Simulation summary

[GGA-PBE] zirconium sesquioxide [P-4m2]: V/N = 11.4 Å³/atom
[r²SCAN] CrOs [Pm-3m]: V/N = 13.4 Å³/atom
[r²SCAN] KAgPdF4 [Pmmm], no spin: V/N = 16.5 Å³/atom
[r²SCAN] RhPd3Cu4 [Im-3m]: V/N = 13.1 Å³/atom
[GGA-PBE] zinc telluride: V/N = 29.5 Å³/atom [observed: volume 28.22 Å³/atom (diffraction)]
[GGA-PBE] TiTaOs2 [P4/mmm]: V/N = 15.5 Å³/atom
[r²SCAN] LiAgI2 [P4/mmm]: V/N = 28.4 Å³/atom
[GGA-PBE] lead selenite [Pnma]: V/N = 17.3 Å³/atom [observed: PbSeO3 (P21/m): volume 15.93 Å³/atom (diffraction)]
[r²SCAN] SrPt3Zn2 [P6/mmm]: V/N = 18.1 Å³/atom
[r²SCAN] Ta4Ni2N [Fd-3m]: V/N = 13.7 Å³/atom
[r2SCAN+U] AgMoF8 [P42/m]: V/N = 14.2 Å³/atom
[r2SCAN+U] CrThI4Br2 [C2/c]: V/N = 41.6 Å³/atom
[r²SCAN] GdAg4In2 [I4/mmm]: V/N = 20.6 Å³/atom
[GGA-PBEsol] MnFe3Al2 [Cmmm]: V/N = 11.1 Å³/atom
[r2SCAN+rVV10] SrThAs2 [R-3m]: V/N = 29.3 Å³/atom
[r²SCAN] V8O [P42/mnm]: V/N = 12.4 Å³/atom
[r²SCAN] Ta2W4GeB [Pmmm]: V/N = 15.0 Å³/atom
[r2SCAN+rVV10] AgPbSF [Cmme]: V/N = 19.4 Å³/atom
[r²SCAN] NaSi2O4(OH) [P1]: V/N = 13.0 Å³/atom
[r2SCAN+D4] CuF2 [Pna21]: V/N = 11.2 Å³/atom [observed: CuF2 (P21/c): volume 11.57 Å³/atom (diffraction)]
[r2SCAN+U] KNiF2 [P4/mmm]: V/N = 14.8 Å³/atom
[r2SCAN+D4] Sb2Te2Se [R-3m]: V/N = 31.1 Å³/atom
[r2SCAN+rVV10] Sc2InCl3F4 [Immm]: V/N = 22.7 Å³/atom
[GGA-PBE] AgCl6 [R-3]: V/N = 48.8 Å³/atom